First-principles data

According to PBEsol, tetragonal SnGeO4 (I4_1md, tetragonal) (remark: doubtful: it includes the strain energy of another functional's geometry) has an enthalpy of formation of -1.73 eV/atom. According to PBE+D3, NaInSi2O6 clinopyroxene (remark: doubtful: it includes the strain energy of another functional's geometry) has an enthalpy of formation of -2.47 eV/atom. According to PBE+SOC, Pb3Sn3S3TeSe2 (Cm) (remark: doubtful: it includes the strain energy of another functional's geometry) has an enthalpy of formation of -0.45 eV/atom. At the r2SCAN level, monoclinic Al4BAs4Sb (Cm, monoclinic) shows an enthalpy of formation of -0.33 eV/atom. According to PBEsol, rhombohedral CsBrF6 (R-3, rhombohedral) has an enthalpy of formation of -1.61 eV/atom. At the MACE-MPA-0 (machine-learned potential) level, orthorhombic RbK3Hg2O4 (Amm2, orthorhombic) shows an enthalpy of formation of -1.17 eV/atom. According to PBEsol, cubic BaCd3O4 (Pm-3m, cubic) (remark: doubtful: it includes the strain energy of another functional's geometry) has an enthalpy of formation of -1.22 eV/atom. At the PET-OMAD-S (machine-learned potential) level, hexagonal LiCuPb (P6_3/mmc, hexagonal) shows an enthalpy of formation of -0.10 eV/atom. At the PET-OMAD-S (machine-learned potential) level, cubic ScAl3N4 (Pm-3m, cubic) shows an enthalpy of formation of -1.42 eV/atom. According to PBE, M'-LuTaO4 (P2/c) (remark: doubtful: it includes the strain energy of another functional's geometry) has an enthalpy of formation of -3.28 eV/atom. According to rev-vdW-DF2, a nanosheet of orthorhombic PbGePBr (Pmn2_1, orthorhombic) (thickness 1 layer) has an enthalpy of formation of -0.39 eV/atom. According to PET-OMat-S (machine-learned potential), monoclinic InGaAl2SeS5 (Pm, monoclinic) has an enthalpy of formation of -0.77 eV/atom. At the PBEsol level, tetragonal Hf3TiC4 (P4/mmm, tetragonal) shows an enthalpy of formation of -0.95 eV/atom. At the SevenNet-0 (machine-learned potential) level, Na4Ta3NbO12 (Im-3m) shows an enthalpy of formation of -2.61 eV/atom. At the PET-MAD-S 1.6 (machine-learned potential) level, monoclinic Sc5AlN6 (C2/m, monoclinic) shows an enthalpy of formation of -2.05 eV/atom. According to PBEsol, monoclinic HfTiO4 (P2/c, monoclinic) has an enthalpy of formation of -3.31 eV/atom. Measurements on HfTiO4 (orthorhombic alpha-PbO2 type, disordered, Pbcn) find a formation enthalpy of -2034 kJ/mol (powder, 298 K, oxide-melt solution calorimetry with tabulated oxide enthalpies).